Computed values

r2SCAN predicts that YZn2Al2 (I4/mmm) has a DOS near E_F (about ±0.4 eV) of 0.259 states/eV per atom.
TM gives the (1 1 1) facet of Ni3Sb (Pm-3m) (6.4 Å thick film) (remark: doubtful: it includes the strain energy of another functional's geometry) a γ_surf of 1.68 J m-2.
PBEsol predicts that a substitutional P impurity at the O site (4-fold site) in SrPuO4 (R-3m) (1 out of 16) has a substitution energy E_sub of 7.39 eV.
r2SCAN predicts that MnFeB2 (Amm2) has a net magnetization of 1.11 μB/atom. Experiment gives MnFeB2 (alloy, Pnma) a saturation moment per atom of 0.6816 μB (magnetometry).
PBEsol gives a substitutional Bi impurity at the Si site in Co2HfSi2 (I4/mmm) (doped with 25% bismuth) a DOS near E_F (about ±0.4 eV) of 0.712 states/eV per atom, a spin polarization ratio near the Fermi energy of 1.81 %, a net spin magnetic moment per cell of 0.217 μB and a maximum local spin moment of 0.054 μB.
PBEsol gives a substitutional Zn impurity at the Ag site in AgC2N2H4S (P-1) (1 out of 6) an a of 5.977 Å, a lattice parameter b of 6.327 Å, a unit cell dimension c of 7.066 Å, a mean dopant–neighbour distance over the 2 closest atoms of 1.998 Å and an atomic volume change ΔΩ/Ω_0 of 0.413 %.
PBEsol+D3(BJ) gives a neutral vacancy on the Ba sublattice in Ba2AgO6I (R-3) (40 atoms per supercell) (remark: doubtful: the moment doesn't fit the electron count, so bands are partly filled on this k-mesh) a net spin magnetic moment per cell of 0.741 μB and a maximum local spin moment of 0.069 μB.
vdW-DF2 gives a substitutional Sn impurity at the Zn site (site 2 of 2) in MgZn3O4 (Cmmm) (1 out of 12) a calculated width of the largest electronic gap close to E_F of 0.803 eV and a calculated HOMO-LUMO gap of 0.803 eV. In the lab, MgZn3O4 (alloy, P63mc) shows a band gap of 3.83 eV (film, optical absorption).
HSE12s gives the (11-20) facet of CrNbCN (R3m) (6.1 Å thick film) (remark: doubtful: the run may have ended in a false, metastable or unconverged electronic or spin state) an E_vac − E_F of 3.71 eV.
HSE06 predicts that a neutral native O interstitial in Sr2AgAuO4 (C2/m) (24-atom supercell, elemental reference states) (remark: doubtful: it includes the strain energy of another functional's geometry) has a formation energy of 1.95 eV.
PBEsol gives a substitutional Mn impurity at the Ti site in TiTa2W5 (I4/mmm) (1 out of 4) a DOS near E_F (about ±0.4 eV) of 0.670 states/eV per atom.
HSE06 gives the (10-10) surface of ScNi2Sb (P63/mmc) (7.2 Å film) a DOS near E_F (about ±0.2 eV) of 0.380 states/eV per atom.